At the PBE level, CdZnO2 (R3m) (+0.5% biaxial strain in the (11-20) plane) (remark: without LO-TO splitting) shows a highest zone-center phonon of 509 cm⁻¹. According to PBE, cubic AlInPt (F$\bar{4}$3m) (ε$_{biax}$ = +3.6% in the (001) plane, all other strains zero) has a density of states within about 0.2 eV of the Fermi level of 0.415 states/eV per atom, a mean Fermi velocity of 10.23 10⁵ m/s, an energy relative to the unstrained cell of 34.72 meV/atom and a mean in-plane stress, positive in tension of 7.080 GPa. According to PBE, monoclinic Ni$_2$PtIrSi$_4$ (Pm) (-2% (100) biaxial strain) has a lattice constant a of 5.442 Å, a lattice constant b of 3.424 Å, a lattice constant c of 5.757 Å, a density of 9.549 g/cm³, a mean distance to the nearest neighbour of 2.348 Å and a shortest distance from Ir to its first shell of neighbours of 2.333 Å. According to PBEsol, an atomically thin sheet of MoNbS$_3$Se has a lattice constant a of 3.263 Å, a lattice constant b of 5.651 Å, a mean distance to the nearest neighbour of 2.431 Å, a height between the outermost atoms of 3.259 Å, a shortest distance from Mo to its first shell of neighbours of 2.399 Å and a longest distance from Mo to its first shell of neighbours of 2.539 Å. According to revPBE+D3(BJ), rhombohedral Al$_2$PBi (R$\bar{3}$m) (same cell size and shape as Al$_2$PSb) (remark: without LO-TO splitting) has a highest zone-center phonon of 330 cm⁻¹. At the PBE level, hexagonal CoYP (P6$_3$/mmc) shows a formation energy of -1.08 eV per atom. At the PBE level, trigonal ZnMgSSe (P3m1) shows an electron effective mass of 0.18 electron masses. At the LDA level, Mn3Cu2O5 (R-3m) (remark: doubtful: it includes the strain energy of another functional's geometry) shows a formation energy of -1.16 eV per atom. At the PBE level, rutile NiF$_2$ (-0.8% (001) biaxial strain) (remark: doubtful) shows a hole mass (harmonic mean over directions) of 5.620 m_e. According to PBE+U, Cs4FeO3 (P-1) has a formation energy of -1.40 eV per atom. At the PET-OMAD-S (machine-learned potential) level, tetragonal TiZrHf$_2$O$_8$ (P$\bar{4}$2m) (+1.5% strain along the [100] axis, no transverse cell relaxation) shows an energy relative to the unstrained cell of 2.700 meV/atom and a uniaxial stress, positive in tension of 5.090 GPa. According to rVV10, trigonal MoWSe$_2$Te$_2$ (P3m1) (+0.75% (0001) biaxial strain) has an energy relative to the unstrained cell of 1.397 meV/atom and a mean in-plane stress, positive in tension of 1.221 GPa. At the PBEsol level, trigonal FeCu$_2$SSe$_2$ (P3m1) (uniaxial [11$\bar{2}$0] strain of -1%) shows a mean transverse strain of 0.384 %. According to LDA, cubic PtNbSi (F$\bar{4}$3m) has a volume of 17.2 Å³ per atom. Measurements on PtNbSi (Pnma) find a volume of 15.00 Å³/atom (diffraction). At the LDA level, trigonal ZnCd$_7$S$_8$ (P3m1) (+0.8% (11$\bar{2}$0) biaxial strain) shows an electron effective mass of 0.11 electron masses. At the PW91 level, ZrPtSi2 (Pmn21) shows a calculated band gap of 0.00 eV. At the PBEsol level, orthorhombic VLiK$_2$S$_4$ (Fddd) (+2% (001) biaxial strain) shows a calculated smallest direct gap of 1.539 eV. According to PBE, PtNi5 (P2/m) has a magnetic moment of 0.59 μB per atom. At the PBEsol level, rhombohedral Fe$_3$NiO$_6$ (R3) (remark: doubtful) shows a magnetic moment of 0.20 μB per atom. At the WC level, InGa3Al2N6 (Cm) shows a calculated band gap of 1.66 eV. According to PBE+D3(BJ), trigonal In$_3$B$_5$N$_8$ (P3m1) has a density of 4.662 g/cm³, a mean distance to the nearest neighbour of 1.808 Å, a lattice constant a of 2.652 Å, a lattice constant c of 29.86 Å and a mean distance from the In site to its first shell of neighbours of 2.283 Å. According to rev-vdW-DF2, Ge2InGaS5 (P3m1) has a density of 4.438 g/cm³, a mean distance to the nearest neighbour of 2.571 Å, a lattice constant a of 3.749 Å, a lattice constant c of 15.07 Å and a mean distance from the S site to its first shell of neighbours of 2.647 Å. At the PBE+D3(BJ) level, hexagonal Al$_2$SeS (P$\bar{6}$m2) (ordered P$\bar{6}$m2 structure with 33% unlike-atom pairs) shows a lattice constant a of 3.638 Å, a lattice constant c of 16.04 Å, a density of 2.981 g/cm³ and a mean distance to the nearest neighbour of 2.382 Å. At the PBE+D3(BJ) level, trigonal Al$_5$InN$_3$As$_3$ (P3m1) (8 GPa) shows a density of states within about 0.4 eV of the Fermi level of 0.261 states/eV per atom. According to WC, hexagonal AlZr$_6$SiC$_4$ (P$\bar{6}$m2) has a density of states within about 0.4 eV of the Fermi level of 0.295 states/eV per atom. At the PBE level, LiNiO6Br (P312) (on the lattice of LiNiO6I) (remark: doubtful) shows a static dielectric constant of 30.4. According to SevenNet-l3i5 (machine-learned potential), rhombohedral Al$_3$Co$_4$Si (R3) (+0.8% (0001) biaxial strain) has an energy relative to the unstrained cell of 1.380 meV/atom and a mean in-plane stress, positive in tension of 2.307 GPa. According to PBE, monoclinic Ti$_3$NbO$_8$ (C2/m) (+1.5% (001) biaxial strain) has a largest spin moment on one atom of 0.190 μB, an energy relative to the unstrained cell of 4.313 meV/atom and a mean in-plane stress, positive in tension of 4.419 GPa. At the WC level, tetragonal Bi$_3$Eu (P4/mmm) (+0.75% (001) biaxial strain) shows a density of states within about 0.4 eV of the Fermi level of 1.103 states/eV per atom and a largest spin moment on one atom of 6.745 μB. According to PBEsol, tetragonal RuSrO$_3$ (I4/mcm) (uniaxial [100] strain of -1.2%) has a density of states within about 0.2 eV of the Fermi level of 0.542 states/eV per atom, a spin polarisation near the Fermi level of -19.00 %, a largest spin moment on one atom of 1.098 μB, an energy relative to the unstrained cell of 1.109 meV/atom and a uniaxial stress, positive in tension of -2.275 GPa. Experiment gives unstrained RuSrO3 (Pnma) an ordered moment of 1.4 μB (for Ru, neutron powder diffraction). According to r2SCAN, trigonal LuYO$_3$ (P3m1) has an electron effective mass of 0.81 electron masses. According to PET-OMat-S (machine-learned potential), trigonal GaIn$_2$N$_2$As (P3m1) has a bulk modulus of 87 GPa.